First-principles data

| Crystal | Symmetry | experiment | Method | Remark | Heat of formation [eV/atom] |
|---|---|---|---|---|---|
| NiPt3Al8 | Pm-3m | - | PET-OMat-S (machine-learned potential) | - | -0.78 |
| KMg2BO3Br2 | R32 | - | GGA-PBEsol | - | -2.32 |
| Rh$_3$Ru | #47 | - | GGA-PBEsol | - | 0.02 |
| GaIn$_2$Pd$_3$Rh$_3$Zn$_3$ | #35 | - | GGA-PBEsol | - | -0.51 |
| F$_6$MgZn$_2$ | #162 | - | PET-MAD-S 1.6+D3(BJ) (machine-learned potential) | - | -3.01 |
| Al$_2$OSc$_6$ | #225 | - | r2SCAN+rVV10 | - | -1.00 |
| ordered In$_{0.25}$Ga$_{0.75}$P$_{0.75}$As$_{0.25}$ | #8 | - | GGA-PBEsol | - | -0.33 |
| ordered AlP$_{0.4}$As$_{0.6}$ | #5 | - | GGA-PBEsol | - | -0.49 |
| Ag$_2$AlCa$_2$ | #71 | - | SevenNet-0 (machine-learned potential) | - | -0.33 |
| vacancy-ordered double perovskite Rb2TeBr6 | Fm-3m | - | PET-OMat-S (machine-learned potential) | - | -1.20 |
| Na3TlI4 | Cmmm | - | GGA-PBEsol | - | -1.24 |
| cesium monoxide | #136 | Cs2O (R-3m): formation enthalpy -345.9 kJ/mol (298 K, thermochemical tables) | GGA-PBEsol | - | -1.00 |
| GePtZr$_4$ | #97 | - | r2SCAN+SOC | - | -0.77 |
| corundum-type vanadium trioxide | - | formation enthalpy -1219 kJ/mol (298 K) | BEEF-vdW | - | -2.30 |
| ordered ZnSnSb$_{1.5}$P$_{0.5}$ | #5 | - | GGA-PBEsol | - | -0.04 |
| MnTi$_4$ | #87 | - | AM05 | doubtful: it includes the strain energy of another functional's geometry | -0.13 |
| CuGeP$_3$Si | #8 | - | DFT-LDA | doubtful: it includes the strain energy of another functional's geometry | -0.17 |
| Ag$_2$CTi$_2$ | #166 | - | LAK | doubtful: it includes the strain energy of another functional's geometry | -0.35 |
| Cd$_3$PbSSe$_3$ | #25 | - | PET-OMat-S (machine-learned potential) | - | -0.54 |
| Sc2RhPd | P4/mmm | - | RPA@r2SCAN | - | -0.96 |
| GeHgIn$_2$Sr | #107 | - | BEEF-vdW | - | -0.21 |
| S$_3$SeVZr | #8 | - | DFT-LDA | doubtful: it includes the strain energy of another functional's geometry | -1.17 |
| AlSnV$_6$ | #38 | - | r2SCAN+rVV10 | doubtful: it includes the strain energy of another functional's geometry | -0.15 |
| Ga$_5$HfIr | #123 | - | DFT-LDA | - | -0.43 |
| As$_2$Ir$_2$Sr | #139 | - | r²SCAN | - | -0.70 |
| CuGaTa$_4$ | #97 | - | MS2 | doubtful: it includes the strain energy of another functional's geometry | -0.13 |
| CsKRb2Mg4Sb4 | I4mm | - | DFT-LDA | - | -0.68 |
| In$_2$NP | #160 | - | r2SCAN+SOC | - | -0.05 |
| AuMg$_3$Zn$_2$ | #123 | - | r²SCAN | - | -0.25 |
| PPt$_5$Ti | #123 | - | vdW-DF-C09 | - | -0.67 |
| Ge$_2$MoTi$_2$Zr | #99 | - | AM05 | - | -0.54 |
| ClHORb$_2$ | #11 | - | MACE-MPA-0 (machine-learned potential) | - | -1.67 |